As measured, AuLuSi (P-6m2) has a = 4.267, c = 7.151 Å (diffraction). Within r2SCAN meta-GGA, AuLuSi (P-6m2, no. 187) is found to have an a of 4.281 angstrom, a lattice parameter c of 7.184 angstrom, a density of 11.65 g/cm³, a mean nearest-neighbor separation of 2.653 angstrom and a shortest interatomic contact of 2.521 angstrom. An As(Se) center (next to 3 Cd and 1 Mg) in Cd5MgS2Se4 (R3, no. 146) (substituted fraction x = 1/8) was studied in HSE06 hybrid DFT, where its a equals 7.400 angstrom, its lattice parameter c equals 20.75 angstrom, its ⟨dNN⟩ (dopant site, 4-fold coordination) equals 2.642 angstrom and its relative change in mean atomic volume equals 0.081 %. Within r2SCAN meta-GGA, Zn5Cu6Ge (P2/m, no. 10) is found to have an a of 4.412 angstrom, a length of lattice vector b of 5.418 angstrom and a lattice parameter c of 6.545 angstrom. Within r2SCAN meta-GGA, PtCoLa2Ge4 (Amm2, no. 38) is found to have an a of 4.338 angstrom, a length of lattice vector b of 4.359 angstrom, a lattice parameter c of 17.05 angstrom, a density of 8.470 g/cm³, a mean nearest-neighbor separation of 2.604 angstrom and a shortest interatomic contact of 2.315 angstrom. Pd9Mn2Zr (P4/mmm, no. 123) was studied in DFT (PBEsol), where its a equals 3.903 angstrom and its lattice parameter c equals 11.63 angstrom. Se substituting for P in UPTe (I4/mmm) (1 in 10) was studied in DFT (PBEsol), where its a equals 4.034 angstrom, its lattice parameter c equals 16.51 angstrom, its ⟨dNN⟩ (dopant site, 8-fold coordination) equals 2.915 angstrom and its relative change in mean atomic volume equals 1.048 %. Within DFT (PBEsol), RhLiNa2H6 (Fm-3m, no. 225) is found to have an a of 7.190 angstrom, a density of 2.893 g/cm³, a mean nearest-neighbor separation of 1.860 angstrom and a mean interatomic distance between sodium and its 12 nearest neighbouring atoms of 2.546 angstrom. An As(P) center in Y2PTe (R-3m, no. 166) (25% As-doped) was studied in r2SCAN meta-GGA, where its a equals 4.145 angstrom, its lattice parameter c equals 21.15 angstrom, its ⟨dNN⟩ (dopant site, 6-fold coordination) equals 2.856 angstrom and its relative change in mean atomic volume equals 1.029 %. A Ga(Ta) center in CoTa2 (I4/mcm, no. 140) (substituted fraction x = 1/16) was studied in r2SCAN meta-GGA, where its a equals 6.063 angstrom, its lattice parameter c equals 4.959 angstrom, its ⟨dNN⟩ (dopant site, 15-fold coordination) equals 2.963 angstrom and its relative change in mean atomic volume equals -0.676 %. Within r2SCAN meta-GGA, Zn4Cu7Ni (P-1, no. 2) is found to have an a of 4.474 angstrom, a length of lattice vector b of 5.120 angstrom and a lattice parameter c of 6.776 angstrom. Sn4NiLa2 (Amm2, no. 38) was studied in DFT (PBEsol), where its a equals 4.498 angstrom, its length of lattice vector b equals 4.517 angstrom, its lattice parameter c equals 17.41 angstrom, its density equals 7.616 g/cm³, its mean nearest-neighbor separation equals 2.799 angstrom and its shortest interatomic contact equals 2.486 angstrom. Experimentally, RbCeSe2 (R-3m) has a = 4.387, c = 23.656 Å (153 K, X-ray diffraction). RbCeSe2 (R-3m) was studied in DFT (PBEsol), where its a equals 4.328 angstrom, its lattice parameter c equals 23.56 angstrom, its density equals 5.000 g/cm³, its mean nearest-neighbor separation equals 3.074 angstrom and its shortest interatomic contact equals 2.956 angstrom. Within r2SCAN meta-GGA, a Mn(Rh) center in ZnPtRhTi (I-4m2, no. 119) (20% Mn-doped) is found to have an a of 4.018 angstrom, a lattice parameter c of 7.115 angstrom, a ⟨dNN⟩ (dopant site, 12-fold coordination) of 2.755 angstrom and a relative change in mean atomic volume of 0.601 %. Within r2SCAN meta-GGA, Sn3TeSe3 (P2_1/m, no. 11) is found to have an a of 8.954 angstrom, a length of lattice vector b of 4.059 angstrom and a lattice parameter c of 11.68 angstrom. CuSc2Ge2 (C2/m, no. 12) was studied in r2SCAN meta-GGA, where its a equals 10.05 angstrom, its length of lattice vector b equals 4.052 angstrom and its lattice parameter c equals 9.648 angstrom. Within r2SCAN meta-GGA, a Fe(Mg) center in NiAs-type magnesium telluride (substituted fraction x = 1/36) is found to have an a of 4.207 angstrom, a lattice parameter c of 6.846 angstrom, a ⟨dNN⟩ (dopant site, 6-fold coordination) of 2.916 angstrom and a relative change in mean atomic volume of -0.341 %.